Q: What does HSE03 give for the (100) surface of CoNi3Cu2 (Pmn21) (4.9 Å film) (remark: doubtful)?
A: The work function is 4.3 eV.

Q: What does HSE06 give for ordered Ta$_{0.25}$Nb$_{1.75}$C (Cm) (intermediate defect pair)?
A: The density of states within about 0.4 eV of the Fermi level is 0.215 states/eV per atom.

Q: What does vdW-DF-cx give for a sheet of PtVMoSe6 (Cm) (2 layers)?
A: The density of states within about 0.2 eV of the Fermi level is 0.442 states/eV per atom.

Task: estimate the GW (G0W0 from r²SCAN) result for a (101) film of CaCl2 (about 14 Å thick, with I for the outermost Cl).
Answer: computed band gap 6.9 eV

Q: What does r²SCAN+SOC give for Zr$_{2}$InN (Cmcm)?
A: The density of states within about 0.2 eV of the Fermi level is 0.536 states/eV per atom.

Q: What does HSEsol give for a (11$\bar{2}$0) slab of Sc$_{2}$SnN (thickness ≈ 10 Å, indices referred to the ordered cell, Lu substituted for the outermost Sc)?
A: The computed band gap is 0.0 eV.

Task: estimate the LDA result for PtNiSi$_{2}$ (P2$_{1}$/m).
Answer: density of states within about 0.4 eV of the Fermi level 0.301 states/eV per atom

Q: What does SOGGA11 give for ordered Cd$_{0.25}$Hg$_{0.25}$Zn$_{0.5}$Te (P$\bar{4}$m2) (remark: doubtful: it includes the strain energy of another functional's geometry)?
A: The energy of formation is -0.4 eV per atom.

Task: estimate the PBEsol result for a (001) slab of TaNb$_{11}$ (approximately 15 Å thick, with Cr on the outermost Nb sites).
Answer: density of states within about 0.2 eV of the Fermi level 1.288 states/eV per atom, spin polarisation near the Fermi level 3.38 % and largest spin moment on one atom 2.347 μB

Q: What does r²SCAN+D3(BJ) give for Te$_\text{Zr}$ (q = 0) in HfZr$_{2}$NbTe$_{8}$ (P$\bar{1}$) (simulation box of 24 atoms)?
A: The density of states within about 0.4 eV of the Fermi level is 0.377 states/eV per atom.

Q: What does revTPSS give for a (010)-oriented AlLiSe2 surface (#33) (slab thickness = 12.4 Å)?
A: The ionization potential is 6.3 eV.

Task: estimate the PBEsol result for GeCu2O4 (Fddd) (remark: not the ground state; doubtful: the moment doesn't fit the electron count, so bands are partly filled on this k-mesh).
Answer: density of states within about 0.4 eV of the Fermi level 0.323 states/eV per atom, spin polarisation near the Fermi level -2.58 % and largest spin moment on one atom 0.481 μB
Experiment gives GeCu2O4 (I41/amd) an ordered moment of 0.89 μB (for Cu, 2 K, neutron powder diffraction).